| crystal | space group | experimental value | theory | volume [Å³/atom] |
|---|---|---|---|---|
| zinc-blende boron phosphide | - | volume = 11.77 Å³/atom (diffraction) | PBE | 11.8 |
| InB<sub>3</sub>Sb<sub>4</sub> | P-43m | - | vdW-DF-cx | 22.3 |